Calculated properties

α-quartz silica (0001), 9.1 Å thin film
functional: HSE06@PBE
theoretical direct band gap: 5.601 eV
measured: bulk SiO2 (P42/mnm): optical gap 8.75 eV (single crystal, 290 K, optical absorption threshold)

As4S2OSe3, nanosheet
functional: HSE06@PBE
remark: doubtful
ionisation energy: 5.61 eV

orthorhombic HfTiGe2Si2 (110) (space group No. 22), 8.6 Å thin film
functional: DFT (LDA)
remark: doubtful: it includes the strain energy of another functional's geometry
surface energy γ: 2.29 J m⁻²

orthorhombic Si2CN4 (space group No. 41)
functional: MACE-MPA-0 (machine-learned potential)
volume per atom: 13.6 Å³/atom

pyrite-type zinc diselenide (space group No. 205)
functional: hybrid DFT (HSE06)
theoretical electronic band gap: 1.65 eV

wurtzite zinc sulfide (10-10) (space group No. 186), 10.0 Å thin film
functional: PBE0@PBE
theoretical direct band gap: 4.101 eV
measured: bulk ZnS (2H, P63mc): band gap 3.91 eV (2 K, gap at Gamma)

rhombohedral scandium aluminate (space group No. 161)
functional: DFT-PBE
bulk modulus B: 179 GPa
measured: ScAlO3 (GdFeO3-type perovskite, Pnma): bulk modulus 218 GPa (isothermal, from high-pressure compression)

4H-silicon carbide, P replacing C (P(C)) (site 1 of 2), sublattice concentration 1/16
functional: DFT-PBE
a-axis lattice constant: 3.130 Å
c lattice constant: 10.26 Å
⟨d_NN⟩ (dopant site, 4-fold coordination): 2.178 Å
relative change in volume per atom: 3.763 %

rhombohedral MoAsI (space group No. 160)
functional: MACE-MPA-0 (machine-learned potential)
remark: doubtful: it includes the strain energy of another functional's geometry
ΔH_f: 0.12 eV atom⁻¹

B3 beryllium sulfide, As replacing S (As(S)), 3.7% As doping
functional: mBJ
total spin magnetic moment of the cell: 1 μB
maximum spin magnetic moment on a single atom: 0.324 μB

tetragonal V2CN (space group No. 123)
functional: DFT-PBE
ΔH_f: -0.70 eV atom⁻¹

hexagonal NiFe (11-20) (space group No. 187), 7.4 Å thin film
functional: EAM (force field)
surface energy γ: 1.82 J m⁻²